Benchmark for PTeCl9 (Ima2)

Volume
- calculated, r2SCAN+rVV10: 27.63 Å³/atom
- calculated, r2SCAN+D4: 28.22 Å³/atom
- experiment: 28.65 Å³/atom (diffraction)